First-principles data

Q: What does PBEsol give for a (001) film of Nb3WMo2 (about 14 Å thick ({110} on the underlying cubic axes), with Si for the outermost Mo)?
A: The mean nearest-neighbour distance is 2.716 Å, the height difference Δz between the highest and lowest atoms is 11.15 Å and the distance from a substituent to the closest unsubstituted atom of the slab is 2.725 Å.

Q: What does PBEsol give for Ca3Mg4Sc in P4/mmm?
A: The electronic density of states near the Fermi level (within about 0.2 eV) is 0.954 states/eV per atom.

Q: What does HSE06 give for ZrGe$_2$Si$_3$N$_8$ in Imm2, #44?
A: The calculated maximum gap around the Fermi energy is 3.178 eV and the calculated E$_{gap}$ (HOMO-LUMO) is 3.178 eV.

Q: What does PBEsol give for the neutral Ge vacancy (V$_{\mathrm{Ge}}$) (site 7 of 11) in ordered Ge$_{0.6875}$Si$_{0.3125}$ in P3m1, #156 (48-atom cell)?
A: The calculated E$_{gap}$ (HOMO-LUMO) is 0.000 eV.

Task: estimate the PET-MAD-S 1.6 (machine-learned potential) result for Sc$_4$Ru$_8$Ga$_2$AlIn in I4/mmm, #139.
Answer: polycrystalline shear wave velocity 2.742 km/s and θ$_D$ from elastic constants 369.1 K

Q: What does HSE06 give for Si on the Ge site (Si$_{\mathrm{Ge}}$) in La$_2$Ni$_4$GeP$_3$ in P$\bar{4}$m2, #115 (1 in 4)?
A: The electronic density of states near the Fermi level (within about 0.4 eV) is 0.374 states/eV per atom.

Task: estimate the HSE06 result for Ga$_2$Al$_2$TeSe$_5$ in P1, #1.
Answer: calculated band-gap energy 1.89 eV

Task: estimate the MGGAC result for ordered Cs$_{0.4}$Li$_{0.6}$Br in C2/m, #12.
Answer: calculated band-gap energy 6.06 eV

Q: What does r²SCAN+rVV10 give for the neutral Se vacancy (V$_{\mathrm{Se}}$) (site 2 of 3) in Sb$_6$SSe$_3$Te$_5$ in P1, #1 (30-atom cell, from the pure elements) (remark: doubtful: it includes the strain energy of another functional's geometry)?
A: The E$_{form}$ is 1.40 eV.

Task: estimate the r²SCAN result for Ti2Nb3N5 in C2/m.
Answer: cell volume per atom 10.2 A^3/atom

Task: estimate the LDA result for In4Al3P7 in R3m.
Answer: calculated maximum gap around the Fermi energy 0.920 eV and calculated E$_{gap}$ (HOMO-LUMO) 0.920 eV

Q: What does HISS give for EuHfS$_3$ in Pnma, #62?
A: The magnetic moment per atom is 1.40 μB per atom.

Q: What does LDA give for SrZnBiSb in C2/m?
A: The calculated E$_{gap}$ (HOMO-LUMO) is 0.000 eV.

Task: estimate the HSE12s result for the (110) face of ordered Hg$_{0.5}$Zn$_{0.5}$Te in I$\bar{4}$2d, #122 (13.4 Å film).
Answer: ionization potential 5.54 eV

Task: estimate the r²SCAN result for ordered Sn$_{0.8}$Ge$_{0.2}$Se in I4, #79.
Answer: calculated minimum direct band gap 0.566 eV

Q: What does HSE06 give for the neutral Si vacancy (V$_{\mathrm{Si}}$) (site 3 of 5) in ordered RuGe$_{0.125}$Si$_{0.875}$ in P4/mmm, #123 (32-atom cell)?
A: The electronic density of states near the Fermi level (within about 0.4 eV) is 0.159 states/eV per atom.

Q: What does LDA give for a neutral Mo-on-Ir antisite (site 2 of 2) in VMoIr6 in P-6m2 (24-atom cell, from the pure elements) (remark: doubtful: it includes the strain energy of another functional's geometry)?
A: The E$_{form}$ is 0.36 eV.

Task: estimate the r²SCAN result for LiCu$_3$MnSe$_4$ in P$\bar{4}$3m, #215.
Answer: spin polarization around the Fermi energy 60.31 % and highest spin magnetic moment among all atomic sites 3.758 μ_B

Task: estimate the PBEsol result for Mg on the Ag site (Mg$_{\mathrm{Ag}}$) in Co$_2$AgAl in P$\bar{6}$m2, #187 (1 in 9).
Answer: electronic density of states near the Fermi level (within about 0.4 eV) 1.131 states/eV per atom

Q: What does HSE06 give for SrRu$_2$O$_6$ in P$\bar{3}$1m, #162 (remark: doubtful: the cells may be in different spin or electronic states, so their differences needn't come from the stated change)?
A: The calculated maximum gap around the Fermi energy is 0.266 eV.
Experimentally, it has a band gap of 0.4 eV (single crystal, 10 K, Ru L3 RIXS).

Q: What does r²SCAN+rVV10 give for the (110) face of Ru$_2$NiCu in P4/mmm, #123 (9.0 Å film)?
A: The work function Φ is 4.90 eV.

Q: What does rev-vdW-DF2 give for the (0001) face of Pt$_7$Ag$_2$ in P$\bar{3}$1m, #162 (6.9 Å film) (remark: doubtful)?
A: The electronic density of states near the Fermi level (within about 0.2 eV) is 1.430 states/eV per atom.

Q: What does r²SCAN give for Ru on the Fe site (Ru$_{\mathrm{Fe}}$) (site 1 of 2) in Fe$_4$Ir$_7$Ni in P$\bar{3}$m1, #164 (6.25% Ru) (remark: doubtful: differences from other cells or methods may come from unequal k-meshes, smearings or other settings)?
A: The total spin magnetic moment of the cell is 44.08 μ_B.

Q: What does vdW-DF2 give for Zr on the Nb site (Zr$_{\mathrm{Nb}}$) (7-fold site) in Nb$_2$B$_3$ in Cmcm, #63 (12.5% Zr)?
A: The electronic density of states near the Fermi level (within about 0.4 eV) is 0.292 states/eV per atom.

Task: estimate the r²SCAN result for the (11$\bar{2}$0) face of TlCdSbCl$_6$ in P312, #149 (10.2 Å film).
Answer: ionization potential 7.16 eV

Q: What does r²SCAN+rVV10 give for the (010) face of CrZrTaC$_3$ in Imm2, #44 (6.7 Å film)?
A: The electronic density of states near the Fermi level (within about 0.2 eV) is 0.303 states/eV per atom, the spin polarization around the Fermi energy is 34.92 % and the highest spin magnetic moment among all atomic sites is 2.356 μ_B.

Task: estimate the SevenNet-0 (machine-learned potential) result for ordered Hf$_{0.5}$Zr$_{0.5}$N in C2/m, #12.
Answer: lowest zone-center optical phonon frequency (negative if imaginary) 112.7 cm-1

Task: estimate the r²SCAN result for C on the O site (C$_{\mathrm{O}}$) (site 3 of 8) in SiO$_2$ in P1, #1 (1 in 32) (remark: doubtful: it includes the strain energy of another functional's geometry).
Answer: substitutional energy 7.93 eV

Task: estimate the r²SCAN result for the (110) face of Pt$_5$Pd$_3$ in P4/mmm, #123 (5.9 Å film).
Answer: surface energy γ 1.98 J m⁻²

Task: estimate the PBEsol result for Hf$_3$Zr$_2$Nb$_2$N$_7$ in R3m, #160.
Answer: heat of formation -1.70 eV per atom

Q: What does r²SCAN+rVV10 give for the (010) surface of MgCd2O3 in Cc (10.4 Å film)?
A: The conduction band minimum below the vacuum level is 4.42 eV.

Q: What does HISS+SOC give for the (110) surface of Sr2OTe in Cmcm (8.1 Å film)?
A: The conduction band minimum below the vacuum level is 1.77 eV.